LAK predicts that Ru2TiSi in No. 225 has a volume of 13.6 Å³/atom.

Measurements on Ba2SmInSe5 (Cmc21) find a volume of 29.67 Å³/atom (153 K, diffraction). GGA-PBEsol predicts that Ba2SmInSe5 in No. 36 has a volume of 29.2 Å³/atom.

As measured, TaV2 (Fd-3m) has a volume of 15.29 Å³/atom (diffraction). revPBE+D3 gives C15 TaV2 in Fd-3m a volume of 14.3 Å³/atom.

In experiments on Cu2ZnGeSe4 (I-42m), the volume is 21.73 Å³/atom (diffraction). B3LYP predicts that kesterite Cu2ZnGeSe4 has a volume of 23.3 Å³/atom.

OFR2 predicts that WTe2 in No. 31 has a volume of 26.4 Å³/atom.

GGA-PBE predicts that L21 Ni2ZrAl has a volume of 14.4 Å³/atom.

As measured, TlCl (Pm-3m) has a volume of 29.68 Å³/atom (diffraction). MS2 predicts that TlCl in Pm-3m has a volume of 27.7 Å³/atom.

In experiments on NaBF4 (Cmcm), the volume is 12.11 Å³/atom (diffraction). revTPSS gives ferruccite (NaBF4) in Cmcm a volume of 12.8 Å³/atom.

In experiments on Na2SiO3 (Cmc21), the volume is 12.58 Å³/atom (diffraction). PBE0 gives Na2SiO3 in No. 36 a volume of 12.9 Å³/atom.

Experimentally, W10O29 (P2/m) has a volume of 13.67 Å³/atom (diffraction). GGA-PBEsol gives W10O29 in No. 10 a volume of 13.8 Å³/atom.

As measured, LuRh2 (Fd-3m) has a volume of 16.58 Å³/atom (diffraction). GGA-PBE gives C15 LuRh2 in No. 227 a volume of 17.4 Å³/atom.

Experimentally, Er (P63/mmc) has a volume of 30.64 Å³/atom (diffraction). SCAN predicts that hcp Er has a volume of 29.9 Å³/atom.

In the lab, K2Hg(CN)4 (Fd-3m) shows a volume of 23.61 Å³/atom (diffraction). PBE0 gives K2Hg(CN)4 in No. 227 a volume of 24.5 Å³/atom.

In experiments on Ba2BiInS5 (Cmc21), the volume is 27.36 Å³/atom (293 K, diffraction). RPBE predicts that Ba2BiInS5 in Cmc21 has a volume of 29.5 Å³/atom.

MACE-MPA-0 (a learned potential that was trained on PBE), at its own relaxed structure and not DFT's gives Lu5Sn3 in P63/mcm a volume of 26.7 Å³/atom.

As measured, Gd4GaSbS9 (Aea2) has a volume of 22.16 Å³/atom (293 K, diffraction). r2SCAN+D3 gives Gd4GaSbS9 in No. 41 a volume of 22.1 Å³/atom.

When Na3Sb (P63/mmc) is measured, the volume is 29.48 Å³/atom (diffraction). BLYP gives hexagonal Na3Sb in No. 194 a volume of 30.6 Å³/atom.

Experimentally, Ca3WO6 (P21/c) has a volume of 12.91 Å³/atom (diffraction). SCAN predicts that Ca3WO6 in P21/c has a volume of 12.7 Å³/atom.

Measurements on RbAuI3 (C2/m) find a volume of 40.85 Å³/atom (295 K, diffraction). rVV10 predicts that RbAuI3 in No. 12 has a volume of 40.9 Å³/atom.

As measured, InAs (F-43m) has a volume of 27.79 Å³/atom (diffraction). GGA-PBEsol predicts that InAs has a volume of 28.2 Å³/atom.

RPBE predicts that tetragonal CsPb2Br5 in I4/mcm has a volume of 42.7 Å³/atom.

Experiment gives NaV2O5 (Pmmn) a volume of 12.25 Å³/atom (295 K, diffraction). r2SCAN0 predicts that NaV2O5 in No. 59 has a volume of 11.9 Å³/atom.

optB88-vdW gives SrAuSi3 in I4mm a volume of 19.9 Å³/atom.

Experimentally, LaAg (Pm-3m) has a volume of 26.58 Å³/atom (diffraction). rVV10 predicts that CsCl-type LaAg in Pm-3m has a volume of 28.4 Å³/atom.